| compound | space group | case | method | remark | cell volume per atom [Å^3/atom] | lab value |
|---|---|---|---|---|---|---|
| Ni12Rh3Ir | Imm2 | - | DFT-PBEsol | - | 12.6 | - |
| AlAu4Ag4 | Cm | biaxially strained by -2% in the (001) plane | DFT-PBEsol | - | 16.4 | - |
| WMn3O6 | R-3 | - | MACE-MPA-0 (machine-learned potential) | not the ground state | 12.9 | volume 11.96 Å³/atom (diffraction) |
| F | Cmce | pressure: 4 GPa | r2SCAN+D3(BJ) | - | 11.1 | - |
| KSbF6 | Fm-3m | uniaxial strain ε = +0.5% along [001] | DFT-r2SCAN | - | 23.0 | - |
| Mn4ScLuC4 | F222 | biaxially strained by +1.2% in the (001) plane | PET-MAD-S 1.6 (machine-learned potential) | - | 10.9 | - |
| cristobalite-type GeO2 | P41212 | uniaxial strain ε = +2% along [100] | DFT-r2SCAN | - | 14.9 | unstrained GeO2 (P42/mnm): volume 9.26 Å³/atom (diffraction) |
| HgNaSe | C2/m | - | MACE-MPA-0 (machine-learned potential) | doubtful: it relaxed to a cell whose proportions differ from the given one's by over 8% | 32.4 | - |
| Zr2Ta2NbCo | C2/m | +2% uniaxial strain along [001] | PET-OMAD-S (machine-learned potential) | - | 18.2 | - |
| ULi3O4 | I4/mmm | - | DFT-PBEsol | - | 10.3 | - |
| NiCu4Pt2Rh | I4/mmm | biaxially strained by -0.5% in the (001) plane | DFT-r2SCAN | - | 12.7 | - |
| ScNaAs2O7 | C2 | - | BLYP | - | 14.1 | - |
| ZnBa2AsSb | Cmc21 | - | DFT-PBEsol | - | 33.1 | - |
| SiO2 | Ama2 | pressure: 12 GPa | MACE-MPA-0 (machine-learned potential) | - | 12.0 | SiO2 (P3121) at ambient pressure: volume 12.62 Å³/atom (diffraction) |
| AgMg2BaSi | I4mm | - | DFT (LDA) | - | 23.6 | - |
| Ca3LaSe4 | Cmmm | - | PET-OMAD-S (machine-learned potential) | - | 25.8 | - |
| Ga4Se3S | Pm | - | HSE06+D3 | - | 24.4 | - |
| MoHf3C4 | I4/mmm | - | r2SCAN+SOC | - | 11.8 | - |
| Sn2VS4Se2 | Cm | AFM, alternating (010) planes | rVV10 | - | 23.6 | - |
| Ni2In-type BaF2 | - | pressure: 4 GPa | DFT (LDA) | - | 14.9 | BaF2 (Fm-3m) at ambient pressure: volume 19.86 Å³/atom (diffraction) |
| Pt3Au7 | Amm2 | - | DFT-PBEsol | - | 16.3 | - |
| ZnPt4Fe | P4/mmm | - | PET-OMat-S (machine-learned potential) | - | 14.7 | - |
| Co2AlSn | Cmcm | - | DFT-PBEsol | - | 13.1 | - |
| ScLuP2 | R-3m | - | OFR2 | - | 19.5 | - |